Calculated properties

[HSE] titanium indium nitride Ti2InN in C2/m, #12: mean atomic volume = 14.1 Å³/atom
[r²SCAN] molybdenum dinitride in P-6m2, #187: calculated VBM–CBM gap = 1.05 eV
[PET-OMAD-S+D3(BJ) (machine-learned potential)] Cd2MgSTe2 in I-4m2, #119: enthalpy of formation = -0.54 eV atom⁻¹
[GGA-PBEsol] Ba-Pt-Cd compound BaPt4Cd in F-43m, #216: enthalpy of formation = -0.46 eV atom⁻¹
[GGA-PBEsol] Al4Ga2P3Sb3 in P3m1, #156, keeping the Ga2Al4P3As3 lattice: DOS near EF (about ±0.4 eV) = 0.090 states/eV per atom
[PBEsol0] cubic potassium tantalum oxide, +2.4% axial strain along [001] at fixed cross-section: calculated min. direct gap = 4.782 eV; vs measured: unstrained KTaO3 (Pm-3m): smallest direct gap = 4.15 eV (295 K, spectroscopic ellipsometry)
[r²SCAN+rVV10] TiIrRhSn in I-4m2 (remark: doubtful: the average over energy may be far from the value at the Fermi level itself, and can even change the other way): DOS near EF (about ±0.2 eV) = 0.311 states/eV per atom, average Fermi velocity = 2.723 10⁵ m/s
[GGA-PBEsol] LaAgSe2 in P2/m: calculated min. direct gap = 1.784 eV
[LDA] lead(IV) oxide in I41/amd, #141, biaxial ε∥ = -1.5%, (100) plane: DOS near EF (about ±0.2 eV) = 0.311 states/eV per atom, strain energy Es = 4.855 meV/atom, ⟨σ∥⟩ (tension positive) = -3.563 GPa
[MACE-MPA-0+D3(BJ) (machine-learned potential)] GaO3Si in P-31m, #162: mean atomic volume = 11.6 Å³/atom
[HSE] V-Ir compound V4Ir in C2/m, #12: wavenumber of the lowest-lying optical phonon at the Brillouin zone centre (negative if imaginary) = 152.1 1/cm
[r²SCAN+D3(BJ)] InSSb3Te5 in Pm, #6 (remark: doubtful: the gap is so narrow that the bands may be inverted): electron effective mass m* = 0.16 m_e
[HSE] Ge6Si3Sn in Cm, #8 (remark: without LO-TO splitting): highest optical phonon frequency at Γ = 406 1/cm
[PET-MAD-S 1.6 (machine-learned potential)] lead mercury telluride PbHg3Te4 in P-43m, #215: isotropic aggregate VP = 2.405 km s⁻¹, transverse elastic wave velocity in the polycrystal = 0.771 km s⁻¹, Debye temperature from elastic wave velocities = 77.45 K
[PET-MAD-S 1.6 (machine-learned potential)] As3Cu2PY2Zn2 in Cm, #8: K0 = 82 GPa
[HSE] Ta8NiSi3 in P422 (remark: without LO-TO splitting): highest optical phonon frequency at Γ = 450 1/cm